{"compound": "Sb", "space_group": "Pm-3m", "method": "vdW-DF", "volume [Å³ per atom]": 33, "experimental value": "volume = 31.55 Å³/atom (diffraction)"}
{"compound": "rhombohedral NaPd4Sb2", "space_group": "#166", "method": "SevenNet-0 (machine-learned potential)", "elastic constant C44 [GPa]": 10.36, "Poisson's ratio (Hill average)": 0.405, "longitudinal speed of sound in a polycrystal [km/s]": 3.130, "transverse speed of sound in a polycrystal [km/s]": 1.252, "elastic Debye temperature [K]": 154.9}
{"compound": "L10 FeNi", "space_group": "#123", "system": "[100] axis strained uniaxially by +0.5%", "method": "GGA-PBE", "volume [Å³ per atom]": 11, "experimental value": "unstrained FeNi (P4/mmm): volume = 11.49 Å³/atom (diffraction)"}
{"compound": "trigonal ordered HfS0.5Se0.5Te", "space_group": "#156", "method": "rev-vdW-DF2", "volume [Å³ per atom]": 26}
{"compound": "NbW3S4Se4", "space_group": "Pm", "method": "r2SCAN+D3(BJ)", "density of states within about 0.4 eV of the Fermi level [states/eV per atom]": 0.231}
{"compound": "tetragonal HNb", "space_group": "#139", "system": "(001)-plane biaxial strain: -1.5%", "method": "GGA-PBEsol", "density of states within about 0.2 eV of the Fermi level [states/eV per atom]": 0.552, "mean Fermi velocity [10⁵ m/s]": 4.756, "energy relative to the unstrained cell [meV/atom]": 2.458, "mean in-plane stress, positive in tension [GPa]": -1.971}
{"compound": "trigonal Bi2SbTe3", "space_group": "#156", "method": "PET-OMAD-S+D3(BJ) (machine-learned potential)", "lowest optical phonon at the zone centre (negative if imaginary) [cm⁻¹]": 26.28}
{"compound": "cubic perovskite YAlO3", "space_group": "Pm-3m", "system": "at 10 GPa", "method": "DFT-LDA", "volume [Å³ per atom]": 9, "experimental value": "YAlO3 (P63/mmc) at ambient pressure: volume = 12.34 Å³/atom (diffraction)"}
{"compound": "3R-WSe2", "space_group": "R3m", "method": "GFN1-xTB (tight binding)", "remark": "doubtful: it relaxed to a cell whose proportions differ from the given one's by over 8%", "bulk modulus [GPa]": 54, "experimental value": "WSe2 (P63/mmc): bulk modulus = 72 GPa"}
{"compound": "perovskite-type RbNbO3", "space_group": "Amm2", "system": "-1% biaxial strain in the (001) plane", "method": "r²SCAN", "theoretical band gap [eV]": 2.6}
{"compound": "hexagonal PRuSc", "space_group": "#189", "system": "(0001)-plane biaxial strain: -2%", "method": "PET-OMAD-S (machine-learned potential)", "volume [Å³ per atom]": 14}
{"compound": "calcite (CCaO3)", "method": "PBE0@PBE", "theoretical smallest direct gap [eV]": 8.141}
{"compound": "MoAg", "space_group": "Cmmm", "system": "-2% biaxial strain in the (100) plane", "method": "r²SCAN", "theoretical band gap [eV]": 0.0}
{"compound": "orthorhombic CoFeNi6", "space_group": "#65", "method": "SevenNet-0 (machine-learned potential)", "bulk modulus [GPa]": 189}
{"compound": "rhombohedral ordered ScIn0.5Ga0.5Se3", "space_group": "#146", "system": "(0001)-plane biaxial strain: -2%", "method": "GGA-PBEsol", "remark": "doubtful: the gap is so narrow that the bands may be inverted", "hole mass (harmonic mean over directions) [m_e]": 0.429}
{"compound": "monoclinic ordered ZnGe0.5Si0.5N2", "space_group": "#7", "system": "(001)-plane biaxial strain: +2.25%", "method": "HSE06@PBE", "theoretical smallest direct gap [eV]": 3.888}